Computed values

r²SCAN run on AgAsSe2 [R-3m], at p = 1 GPa finished: lattice constant a = 3.878 Å, lattice constant c = 19.48 Å, density = 6.691 g/cm³, mean distance to the nearest neighbour = 2.742 Å, shortest distance from As to its first shell of neighbours = 2.719 Å, longest distance from As to its first shell of neighbours = 2.719 Å [experiment: AgAsSe2 (R-3m) at ambient pressure: a = 3.915, c = 20.376 Å (diffraction)]
GGA-PBE run on KLaZr2O6 [I-42m] finished: lattice constant a = 5.780 Å, lattice constant c = 8.458 Å, density = 5.365 g/cm³, mean distance to the nearest neighbour = 2.216 Å, shortest distance from Zr to its first shell of neighbours = 2.113 Å, longest distance from Zr to its first shell of neighbours = 2.114 Å
GGA-PBEsol run on BiSb3Se2Te4 [Cm] finished: lattice constant a = 20.08 Å, lattice constant b = 4.207 Å, lattice constant c = 7.275 Å, density = 6.756 g/cm³, mean distance to the nearest neighbour = 2.952 Å, β of the conventional cell = 96.29 °
GGA-PBE run on zinc-blende CdTe [F-43m] finished: lattice constant a = 6.619 Å, density = 5.496 g/cm³, mean distance to the nearest neighbour = 2.866 Å, shortest distance from Cd to its first shell of neighbours = 2.866 Å, longest distance from Cd to its first shell of neighbours = 2.866 Å [experiment: a = 6.482 Å (zinc blende), density 5.85 g/cm³ (polycrystal, hot-pressed)]
GGA-PBEsol run on Pb2CGe [Cm], -1% biaxial strain in the (100) plane finished: lattice constant a = 13.98 Å, lattice constant b = 3.585 Å, lattice constant c = 11.35 Å, density = 8.835 g/cm³, mean distance to the nearest neighbour = 2.414 Å, shortest distance from C to its first shell of neighbours = 2.235 Å
PBE+D3(BJ) run on ZnSnO2 [P4/nmm] finished: lattice constant a = 3.879 Å, lattice constant c = 7.888 Å, density = 6.046 g/cm³, mean distance to the nearest neighbour = 2.074 Å
PBE+D3(BJ) run on AuI [P42/ncm] finished: lattice constant a = 4.270 Å, density = 8.564 g/cm³ [experiment: a = 4.35, c = 13.73 Å (tetragonal, powder), density 8.25 g/cm³ (tetragonal)]
GGA-PBEsol run on MgZnO2 [C2/m], -3.6% uniaxial deformation along [100] finished: lattice constant a = 9.594 Å, lattice constant b = 3.021 Å, lattice constant c = 8.513 Å, density = 5.392 g/cm³, mean distance to the nearest neighbour = 2.095 Å, shortest distance from O to its first shell of neighbours = 2.088 Å
PBE+U run on Sr4Fe6SeO16 [Fmm2] finished: lattice constant a = 13.83 Å, lattice constant b = 13.85 Å, lattice constant c = 9.872 Å
r²SCAN run on Pb2GeSn [P3m1], at p = 2 GPa finished: lattice constant a = 4.487 Å, lattice constant c = 15.34 Å, density = 7.522 g/cm³, mean distance to the nearest neighbour = 2.765 Å, shortest distance from Pb to its first shell of neighbours = 2.719 Å, longest distance from Pb to its first shell of neighbours = 2.935 Å
r2SCAN+rVV10 run on Ni2P2S3Se3 [R3] finished: lattice constant a = 5.974 Å, lattice constant c = 19.33 Å, density = 4.273 g/cm³, mean distance to the nearest neighbour = 2.182 Å
GGA-PBEsol run on Fe2CoPd [P4/mmm], biaxially strained by -0.5% in the (001) plane finished: lattice constant a = 2.688 Å, lattice constant c = 6.732 Å, density = 9.457 g/cm³, mean distance to the nearest neighbour = 2.486 Å, shortest distance from Co to its first shell of neighbours = 2.430 Å, longest distance from Co to its first shell of neighbours = 2.688 Å